## ordered ZrTa₀.₅Nb₀.₅Ge (space group Immm, orthorhombic), (001)-plane biaxial strain: +1.5%
r²SCAN results
density of states N(E) averaged over approximately EF ± 0.2 eV: 0.464 states/eV per atom
E(ε) − E(0): 8.271 meV per atom
average in-plane stress (tensile positive): 4.527 GPa

## SiGe (space group P3m1), at 4.5 GPa
r²SCAN results
remark: without LO-TO splitting
highest phonon wavenumber at q = 0 (without LO–TO splitting): 435 1/cm
expt.: Si0.5Ge0.5 (diamond-type random alloy, Fd-3m): highest zone-centre phonon = 490 cm⁻¹ (film, 300 K, Raman scattering)

## ilmenite FeTiO₃ (space group R3̄, rhombohedral)
HSE results
computed band-gap energy: 2.2 eV

## ordered CaCuSb₀.₂₅As₀.₇₅ (space group I4mm, tetragonal), under 5 GPa pressure
r²SCAN results
relative volume change: -6.371 %

## InZnAgSe₃ (space group Cm, monoclinic)
r²SCAN results
computed band-gap energy: 0.4 eV

## Ba2MgSbO6 (space group Fm-3m)
GGA-PBEsol results
Voigt-Reuss-Hill Poisson ratio ν_VRH: 0.275
polycrystalline longitudinal sound velocity: 5.687 km/s
aggregate shear-wave velocity VS: 3.167 km/s
Debye temperature from elastic constants: 440.1 K

## ordered Cd₀.₅Hg₀.₂₅Zn₀.₂₅Se₀.₇₅S₀.₂₅ (space group Pmm2, orthorhombic)
r2SCAN+D3(BJ)+SOC results
volume: 26 A^3/atom

## ordered AuIn₀.₅Al₀.₅SSe (space group C2, monoclinic), (010)-plane biaxial strain: -3%
r2SCANh results
computed band-gap energy: 2.7 eV

## ZrMoS4 (space group Pmmn), +3.6% uniaxial strain along [100]
GFN1-xTB (tight binding) results
remark: doubtful: it relaxed to a cell whose proportions differ from the given one's by over 8%
E(ε) − E(0): 6.986 meV per atom
uniaxial stress σ (positive in tension): 2.879 GPa

## In3AlSb2As2 (space group R3m), +2.4% biaxial strain in the (0001) plane, other dimensions held
MACE-MPA-0 (machine-learned potential) results
E(ε) − E(0): 11.36 meV per atom
average in-plane stress (tensile positive): 2.337 GPa

## ordered LaTe₀.₅S₀.₅ (space group R3m, rhombohedral)
PET-MAD-S 1.6 (machine-learned potential) results
arithmetic mean of the Voigt and Reuss shear moduli: 37.97 GPa
aggregate Young's modulus Y (VRH): 95.52 GPa
elastic constant C11: 105.6 GPa
elastic constant C12: 32.23 GPa
elastic constant C13: 51.44 GPa
elastic constant C33: 115.0 GPa

## ZnPtBaGe₂ (space group I4̄m2, tetragonal)
HSE03+SOC results
density of states N(E) averaged over approximately EF ± 0.2 eV: 0.358 states/eV per atom

## Mg₅CaAs₄ (space group P3̄m1, trigonal), (101̄0)-plane biaxial strain: -4.5%
MACE-MPA-0 (machine-learned potential) results
volume: 22 A^3/atom

## In₄HgSb₄S (space group R3m, rhombohedral)
AM05 results
volume: 33 A^3/atom

## ordered Ba₀.₅Sr₀.₅F₂ (space group P4/mmm, tetragonal), superlattice with a 1 + 1 repeat
GGA-PBEsol results
remark: doubtful
harmonic mean of the directional hole effective masses: 2.851 mₑ

## Sc₃In₂YO₆ (space group C2/m, monoclinic)
HISS results
volume: 16 A^3/atom